* InSc6YN8 (Pm): AM05 (remark: doubtful: the gap is so narrow that the bands may be crossed or inverted) calculated bandgap energy 0.12 eV
* B4 MgSe: LAK calculated bandgap energy 3.73 eV; vs lab value: MgSe (zinc blende, F-43m): band gap 4.05 eV (300 K)
* Zr2HfSi3C6 (P31m): RPBE calculated bandgap energy 0.96 eV
* TiTaWSi6 (P2), -3% uniaxial strain along [001]: r2SCAN calculated bandgap energy 0.00 eV
* AlAsO4 (I-4), on the lattice of AlPO4: GW (G₀W₀@PBE) calculated bandgap energy 7.28 eV
* Cd4SeSTe2 (P4/mmm): LDA calculated bandgap energy 0.00 eV
* Ga3In2P2As3 (Imm2), -4.5% uniaxial strain along [001], other dimensions held: LDA calculated bandgap energy 0.43 eV
* AlIn3Sc3N7 (Cm): r2SCAN calculated bandgap energy 1.73 eV
* Ruddlesden-Popper TiSr2O4 (I4/mmm): PBEsol calculated bandgap energy 2.00 eV; vs lab value: band gap 3.46 eV (K2MgF4-type layered perovskite, powder, diffuse reflectance spectroscopy)
* Ni2PrSi2 (I4/mmm): r2SCAN+rVV10 calculated bandgap energy 0.00 eV
* Cd3Pb3S2Se4 (P4mm): HSEsol calculated bandgap energy 0.16 eV
* NbTi2Ge6 (C222), -2% biaxial strain in the (010) plane: PBEsol calculated bandgap energy 0.00 eV
* alpha-GaPO4 (P3121), +2.4% biaxial strain in the (0001) plane, other dimensions held: HSE06@PBE calculated bandgap energy 6.17 eV; vs lab value: unstrained GaPO4 (P3121): band gap 7.1 eV
* AlInO3 (R-3c), on the lattice of LaAlO3: HSE06@PBE calculated bandgap energy 3.10 eV
* ordered NbAs0.5P0.5 (Cc), -1.6% biaxial strain in the (001) plane: PBE0 calculated bandgap energy 0.00 eV
* InAl5N6 (P31m): PBEsol calculated bandgap energy 3.01 eV
* monoclinic HfO2 (P21/c): HSE06@PBE calculated bandgap energy 5.87 eV; vs lab value: band gap 5.7 eV (monoclinic)
* WMoO4 (P-3m1): HSE06@PBE calculated bandgap energy 1.17 eV
* Co5Y (P6/mmm), -1.5% biaxial strain in the (0001) plane, other dimensions held: LDA calculated bandgap energy 0.00 eV
* AlGaO3 (Cm): WC calculated bandgap energy 3.12 eV; vs lab value: AlGaO3 (alloy, R-3c): band gap 6.45 eV (film, XPS energy-loss onset)
* Ga2InScO6 (R3): PBE0 calculated bandgap energy 5.21 eV
* TiReS2Se2 (P3m1): r2SCAN+rVV10 calculated bandgap energy 0.00 eV
* AlGaS3 (Cc), +1.5% biaxial strain in the (001) plane: PBE0@PBE calculated bandgap energy 4.05 eV
* ordered In0.5Ga0.5S (P-6m2): HSE06@PBE calculated bandgap energy 1.76 eV
* high quartz (SiO2), -3% biaxial strain in the (10-10) plane: PW91 calculated bandgap energy 5.86 eV; vs lab value: unstrained SiO2 (phase not stated): band gap 9.0 eV (indirect)
* lonsdaleite Si: PBE0 calculated bandgap energy 1.65 eV; vs lab value: band gap 1.2 eV (4-layer polytype, optical transmission)
* alpha-quartz-type GaAsO4, -2.4% uniaxial strain along [11-20], other dimensions held: PBE calculated bandgap energy 3.19 eV
* antifluorite Li2S: GW (G₀W₀@PBE) calculated bandgap energy 5.09 eV
* Nb2ZnCdS7 (C2): HSEsol calculated bandgap energy 1.31 eV
* covellite CuS (P63/mmc), +3.6% uniaxial strain along [0001], other dimensions held: r2SCAN+D3(BJ) calculated bandgap energy 0.00 eV
* LaRhO3 (R-3c): PBE calculated bandgap energy 0.63 eV; vs lab value: LaRhO3 (Pnma): band gap 1.35 eV
* ordered InSe0.5S0.5 (P-6m2): PBE+D3(BJ) calculated bandgap energy 0.45 eV